DFT results

In the lab, CsOH (Cmcm) shows a formation enthalpy of -406.7 kJ/mol (298 K). We ran vdW-DF3-opt2 on orthorhombic CsOH (Cmc21, no. 36) and found that its E_f is -1.4 eV per atom.
We ran MS2 on lacunar spinel GaV4Se8 (F-43m, no. 216) and found that its μ_spin(V) is 1.23 μB.
In the lab, K3B6O10Br (R3m) shows a volume of 13.08 Å³/atom (293 K, diffraction). We ran PBEsol on rhombohedral K3B6O10Br (R3m, no. 160) and found that its cell volume per atom is 13 Å3/atom.
In experiments on TiH2 (Fm-3m), a = 4.454 Å (CaF2 type). When fluorite-type TiH2 is calculated with r²SCAN0, the length of lattice vector a is 4.371 Å.
Experiment gives GaAs (F-43m) a band gap of 1.35 eV (cubic). We ran DD-r²SCANH with spin-orbit coupling on zinc-blende GaAs (at the r²SCAN equilibrium geometry) and found that its calculated direct band gap is 1.26 eV.
In experiments on CaWO4 (I41/a), the bulk modulus is 77.28 GPa (tetragonal, 295 K, adiabatic, Hill average of single-crystal elastic constants). When CaWO4 (I41/a) is calculated with rev-vdW-DF2, the bulk modulus K is 81 GPa.
We ran PBE+U on cubic CoS2 (Pa-3, no. 205) and found that its elastic constant C33 is 114 GPa, its elastic constant C44 is 61.7 GPa and its elastic constant C66 is 61.7 GPa.
As measured, La2O3 (P-3m1) has a bulk modulus of 113 GPa (A-type hexagonal). When hexagonal La2O3 (P-3m1) is calculated with r²SCAN0, the bulk modulus K is 128 GPa.
As measured, TlAgTe2 (I-4m2) has a formation enthalpy of -71.51 kJ/mol (298 K, EMF). When TlAgTe2 (I-4m2) is calculated with BEEF-vdW, the E_f is 0.0 eV per atom.
Measurements on ZnSiAs2 (I-42d) find an electronic permittivity of 10.475 (along c). We ran LDA on chalcopyrite ZnSiAs2 (I-42d) and found that its high-frequency dielectric constant ε_∞ is 12.9.
Measurements on Ba3V4O13 (C2/c) find a = 16.107, b = 8.949, c = 10.171 Å (powder XRD, on the paper's own axes). We ran r²SCAN on Ba3V4O13 (C2/c) and found that its length of lattice vector a is 15.966 Å, its lattice parameter b is 8.878 Å, its unit cell dimension c is 10.243 Å and its crystallographic angle β is 111.60 degrees.
When monoclinic WCl4 (C2/m, no. 12) is calculated with PBEsol, the cell volume per atom is 25 Å3/atom.
As measured, Li2O (Fm-3m) has a band gap of 8.0 eV. We ran SCAN on Li2O (Fm-3m) and found that its calculated electronic band gap is 5.7 eV.
Experiment gives Mg2Pb (Fm-3m) a = 6.815 Å. When Mg2Pb (Fm-3m) is calculated with r²SCAN+D3, the length of lattice vector a is 6.781 Å.
In the lab, BN (F-43m) shows a formation enthalpy of -266.1 kJ/mol (cubic (c-BN), 298 K). When c-BN is calculated with r²SCAN, the E_f is -1.3 eV per atom.
Measurements on ZnSeO3 (phase not stated) find a formation enthalpy of -155.9 kcal/mol, or -1.352 eV/atom (298 K). We ran vdW-DF2 on orthorhombic ZnSeO3 (Pbca, no. 61) and found that its E_f is -1.2 eV per atom.
We ran HSE06 on orthorhombic ScSI (Pmmn, no. 59) and found that its E_f is -1.9 eV per atom.
As measured, BiSbO4 (C2/c) has a highest zone-centre phonon of 783 cm⁻¹ (powder, Raman). We ran rev-vdW-DF2 on kyawthuite (BiSbO4) (remark: without LO-TO splitting) and found that its highest-frequency Γ mode without LO–TO splitting is 714 cm⁻¹.
In the lab, ThOTe (P4/nmm) shows a volume of 21.27 Å³/atom (100 K, diffraction). We ran HSE06 on ThOTe (P4/nmm) (remark: it relaxed far from the starting structure) and found that its cell volume per atom is 24 Å3/atom.
When W10O29 (P2/m) is measured, the formation enthalpy is -16200 kJ/mol for W20O58 (monoclinic). We ran HSE06, corrected for spin-orbit coupling on monoclinic W10O29 (P2/m, no. 10) and found that its E_f is -2.1 eV per atom.
When Na2In2SiS6 (Cc) is calculated with HSE06, the length of lattice vector a is 12.048 Å, the lattice parameter b is 7.958 Å, the unit cell dimension c is 12.357 Å and the crystallographic angle β is 108.11 degrees.
Experimentally, NbC (Fm-3m) has a volume of 11.16 Å³/atom (diffraction). When rock-salt NbC is calculated with r²SCAN+D3, the cell volume per atom is 11 Å3/atom.
As measured, LaOBr (P4/nmm) has an optical gap of 5.35 eV (powder, diffuse reflectance edge). When tetragonal LaOBr (P4/nmm, no. 129) is calculated with B3LYP (remark: it relaxed far from the starting structure), the calculated direct band gap is 6.07 eV.
We ran revTPSS on orthorhombic CrC6O6 (Pnma, no. 62) (remark: it relaxed far from the starting structure) and found that its E_f is -0.8 eV per atom.
As measured, EuTiO3 (Pm-3m) has a C44 of 116.3 GPa (cubic perovskite, single crystal, 288 K, resonant ultrasound spectroscopy). When cubic EuTiO3 (Pm-3m, no. 221) is calculated with BLYP, the elastic constant C33 is 299 GPa, the elastic constant C44 is 91.2 GPa and the elastic constant C66 is 91.2 GPa.
When TiCoSn (F-43m) is measured, a = 6.009 Å (diffraction). When half-Heusler TiCoSn is calculated with vdW-DF-cx, the length of lattice vector a is 5.880 Å.
Measurements on BaO (Fm-3m) find a formation enthalpy of -553.5 kJ/mol, or -2.868 eV/atom. When rock-salt BaO (Fm-3m) is calculated with RPBE, the E_f is -2.4 eV per atom.
As measured, KI (Fm-3m) has a highest zone-centre phonon of 101 cm⁻¹ (film, far-infrared transmission). We ran LAK on rock-salt KI (remark: without LO-TO splitting) and found that its highest-frequency Γ mode without LO–TO splitting is 109 cm⁻¹.
When rhombohedral CsGeCl3 (R3m) is calculated with rVV10, the cell volume per atom is 30 Å3/atom.
In the lab, YAl3 (P63/mmc) shows a = 6.276, c = 4.582 Å. We ran MS2 on D019 YAl3 (P63/mmc) and found that its length of lattice vector a is 6.284 Å and its unit cell dimension c is 4.545 Å.
Experimentally, ZnAl2O4 (Fd-3m) has a C44 of 139 GPa (spinel, single crystal, 298 K, Brillouin scattering). We ran PBEsol on ZnAl2O4 spinel and found that its elastic constant C33 is 291 GPa, its elastic constant C44 is 139 GPa and its elastic constant C66 is 139 GPa.
When tetragonal Rh2VSn (I4/mmm, no. 139) is calculated with SCAN, the E_f is -0.5 eV per atom.